r2SCAN run on Cd₂NF (I4₁/amd) finished: calculated energy band gap = 0.00 eV [expt.: Cd2NF (alloy, Fm-3m): optical gap 2.48 eV (298 K, UV-vis diffuse reflectance)]
HSE06 run on Na2CdBr4 (Cmmm), -1.5% uniaxial strain along [001] finished: calculated energy band gap = 4.38 eV